Computed values

Formula & Symmetry & System & experimental value & Functional & Remark & Average volume per atom [Å3/atom] \\
\hline
ordered Sc$_{0.5}$In$_{0.5}$N & P3m1 & -3% equibiaxial strain in (0001) & - & PBEsol & - & 14 \\
Zn6S5Te & P3m1 & - & - & Stillinger-Weber (force field) & - & 21 \\
ordered Hg$_{0.5}$Zn$_{0.5}$Te & R3m & - & - & PBE & - & 34 \\
CoFe & Cmmm & - & CoFe (Pm-3m): volume = 11.66 Å³/atom (diffraction) & PBEsol & - & 11 \\
SrPbNb$_2$O$_6$ & I$\bar{4}$2m & - & - & r2SCAN & - & 13 \\
CdHg$_2$S$_3$ & Cm & -1% equibiaxial strain in (100) & - & Stillinger-Weber (force field) & - & 25 \\
BAlAsSb & Pmm2 & - & - & PET-MAD-S 1.6 (machine-learned potential) & - & 21 \\
Ni8As6BiSb & Fmm2 & +3% uniaxial strain along [001] & - & SevenNet-l3i5 (machine-learned potential) & - & 16 \\
Y4In4AlGaN10 & Pm & - & - & PBEsol & - & 13 \\
Al$_3$PAs$_2$ & I$\bar{4}$m2 & - & - & r2SCAN & - & 22 \\
ordered Ba$_{0.5}$Ca$_{0.5}$SnO$_3$ & Amm2 & - & - & PBEsol & - & 14 \\
CdB$_2$HfO$_6$ & R$\bar{3}$ & +0.8% equibiaxial strain in (0001) & - & PBEsol & - & 11 \\
YSc$_3$Al$_2$N$_6$ & C2 & +1% equibiaxial strain in (001) & - & r2SCAN & - & 11 \\
ordered AlP$_{0.25}$As$_{0.5}$Sb$_{0.25}$ & Cm & - & - & PBEsol & - & 24 \\
AlB$_5$N$_6$ & P$\bar{6}$2m & -4.5% [1$\bar{1}$00] uniaxial strain & - & PET-OMat-S+D3(BJ) (machine-learned potential) & - & 9 \\
ordered Ge$_{0.3}$Si$_{0.7}$ & R3m & at 6 GPa & - & Tersoff (force field) & - & 20 \\
In$_2$Al$_3$NP$_4$ & R3m & - & - & SevenNet-0 (machine-learned potential) & - & 21 \\
B2 ruthenium aluminide & - & - & volume = 13.39 Å³/atom (diffraction) & PBEsol & - & 13 \\
InLuO$_3$ & P3m1 & - & - & PBE & - & 13 \\
ordered AlP$_{0.875}$As$_{0.125}$ & R3 & - & - & optB88-vdW & - & 20 \\
face-centered cubic gold & - & - & volume = 16.96 Å³/atom (diffraction) & LAK & - & 19 \\
TaTiRu$_2$Co$_2$ & Imm2 & - & - & PBEsol & - & 14 \\
germanium carbide & P6$_3$/mmc & at 1 GPa & - & LDA & - & 15 \\
Ti$_6$GaPb & P$\bar{6}$m2 & - & - & PET-MAD-S 1.6 (machine-learned potential) & - & 18 \\
Pb$_4$SnSe$_5$ & I4/mmm & - & - & PET-OMat-S (machine-learned potential) & - & 30 \\
VGa$_3$ & Pm$\bar{3}$n & at 15 GPa & - & MACE-MPA-0 (machine-learned potential) & not the ground state & 14 \\
LaInSeTe & R3m & - & - & PBE & - & 35 \\
ZrSiGeO$_6$ & P2 & - & - & rigid-ion Morse (force field) & - & 19 \\
ordered W$_{0.25}$Mo$_{0.75}$ & Cmmm & -1.5% [010] uniaxial strain & - & PET-OMAD-S (machine-learned potential) & - & 15 \\
ZrTaSiPb & Pmmm & at 12 GPa & - & PBE & - & 18 \\
titanium nitride & P6$_3$/mmc & - & TiN (Fm-3m): volume = 9.49 Å³/atom (diffraction) & MACE-MPA-0 (machine-learned potential) & - & 9 \\
TiTaMoAl$_9$ & Fmm2 & - & - & PET-OMat-S (machine-learned potential) & - & 16 \\